Calculated properties

Li3SnSb3Te7 in R3, No. 146
functional: DFT-HSE06
calculated Eg^dir: 0.99 eV

KYO2 in R-3m
functional: r2SCAN+U
calculated Eg^dir: 4.78 eV

Rb2I3O8(IO3) in P63, No. 173
functional: HSEsol
calculated Eg^dir: 4.28 eV
calculated band-gap energy (incl. SOC): 4.19 eV
density: 4.81 g/cm³
energy above the convex hull of competing phases: -10 meV/atom

zinc beryllium telluride ZnBeTe2 in I-42d, No. 122
functional: HSE06+D3
calculated Eg^dir: 2.72 eV
calculated band-gap energy (incl. SOC): 2.36 eV
density: 5.66 g/cm³
energy above the convex hull of competing phases: 8 meV/atom

Ta2TeO8 in P21/c, No. 14
functional: DFT-HSE06
calculated Eg^dir: 3.32 eV
calculated band-gap energy (incl. SOC): 3.33 eV
density: 7.86 g/cm³
energy above the convex hull of competing phases: 7 meV/atom

TlSbSe2 in P21/c, No. 14
functional: DFT-HSE06
calculated Eg^dir: 1.29 eV
calculated band-gap energy (incl. SOC): 1.24 eV
experiment: TlSbSe2 (monoclinic, P21): band gap 0.82 eV (single crystal)

layered α-lithium aluminate
functional: r2SCAN+rVV10
calculated Eg^dir: 7.63 eV

beryllium gold aluminum oxide Be2AuAlO4 in P-3m1, No. 164
functional: DFT-HSE06
calculated Eg^dir: 2.43 eV

magnesium metagermanate ilmenite
functional: DFT-HSE06
calculated Eg^dir: 6.08 eV
experiment: MgGeO3 (Pbca): optical gap 5.68 eV (polycrystal, 295 K, diffuse reflectance)

silver copper tantalum telluride AgCu2TaTe4 in P-42m, No. 111
functional: DFT-HSE06
calculated Eg^dir: 2.25 eV

NaGeVO5 in P21/c
functional: DFT-HSE06
calculated Eg^dir: 3.62 eV
calculated band-gap energy (incl. SOC): 3.62 eV

barium titanate in Amm2, No. 38
functional: r2SCANh
calculated Eg^dir: 4.00 eV
calculated band-gap energy (incl. SOC): 3.54 eV
density: 5.99 g/cm³
energy above the convex hull of competing phases: -40 meV/atom
experiment: BaTiO3 (phase II): density 6.02 g/cm³ (calculated density, as from X-ray cell); BaTiO3 (tetragonal, P4mm): smallest direct gap 3.05 eV (single crystal, 298 K, from k^2 extrapolation, optical absorption edge), band gap 3.3 eV